Computed values

Ga3As2Sb in P3m1, trigonal was studied in DFT-LDA, where its volume equals 24.1 Å³ per atom.
MoWS3Se in Pm, monoclinic was studied in r2SCAN+D3(BJ), where its volume equals 18.6 Å³ per atom.
Within SevenNet-0 (machine-learned potential), K2TaNbO6 in Amm2, orthorhombic is found to have a volume of 20.6 Å³ per atom.
Within PBE+D3(BJ), Mo4SSe7 in P3m1, trigonal (-1.6% biaxial strain in the (0001) plane) is found to have a volume of 18.9 Å³ per atom.
CuPt-ordered InGaSb2 in R3m was studied in TPSS, where its volume equals 32.7 Å³ per atom.
Li4ReO4 in I4/m, tetragonal was studied in DFT (PBE), where its volume equals 10.2 Å³ per atom.
NaNbO3 in R3m, rhombohedral (+1.6% biaxial strain in the (0001) plane) was studied in DFT (r2SCAN), where its volume equals 12.7 Å³ per atom. When unstrained NaNbO3 (Pbcm) is measured, the volume is 11.89 Å³/atom (diffraction).
Within PET-MAD-S 1.6 (machine-learned potential), InB2Sb3 in Imm2 is found to have a volume of 22.5 Å³ per atom.
Within GFN1-xTB (tight binding), Ag in Fm-3m is found to have a volume of 18.9 Å³ per atom. Measurements on it find a volume of 16.87 Å³/atom (diffraction).
Within DFT-LDA, NbOS in Cmmm (at 6 GPa) is found to have a volume of 14.5 Å³ per atom.
InAlN2 in P3m1 was studied in DFT (PBEsol), where its volume equals 12.9 Å³ per atom.
BaSr2Cl6 in P-6 (-1.5% biaxial strain in the (0001) plane) was studied in PET-OMat-S (machine-learned potential), where its volume equals 27.0 Å³ per atom.
Within SevenNet-0 (machine-learned potential), CdNaO2 in P4/mmm, tetragonal is found to have a volume of 13.0 Å³ per atom.
Within DFT (r2SCAN), InB2N2P in P3m1, trigonal is found to have a volume of 11.1 Å³ per atom.
Within RPBE, CaSO4 in F-43m, cubic (-2% uniaxial strain along [111]) is found to have a volume of 26.4 Å³ per atom. When unstrained CaSO4 (Cmcm) is measured, the volume is 12.63 Å³/atom (diffraction).
InAlO3 in Cm, monoclinic (+2% biaxial strain in the (010) plane) was studied in MACE-MPA-0 (machine-learned potential), where its volume equals 12.2 Å³ per atom.